We ran HSE06 with spin-orbit coupling on orthorhombic calcium indium sulfide (CaIn₂S₄) in Pnma, no. 62 and found that its HSE06 direct–fundamental gap difference including SOC is 0.08 eV and its HSE06 band gap reduction due to spin-orbit coupling is 0.00 eV. We ran DFT-r2SCAN on MgAlCrO₄ spinel in Imma, no. 74 and found that its mass per unit volume is 4.01 g/cm³, its signed distance to the hull of all other phases (positive above) is 3 meV per atom and its atomisation energy per atom is 5.82 eV per atom. We ran DFT-PBEsol on tetragonal molybdenum germanide (Mo₅Ge₃) in I4/mcm, no. 140 and found that its ΔHf is -0.17 eV per atom. We ran a calculation of Ce³⁺'s light (r²SCAN+U ΔSCF and a learned potential's force constants) on rhombohedral barium scandium oxide (Ba₃Sc₄O₉) in R-3m, no. 166 (site: Ba2) and found that its bandwidth of each component of the Ce³⁺ emission doublet at room temperature is 325 meV.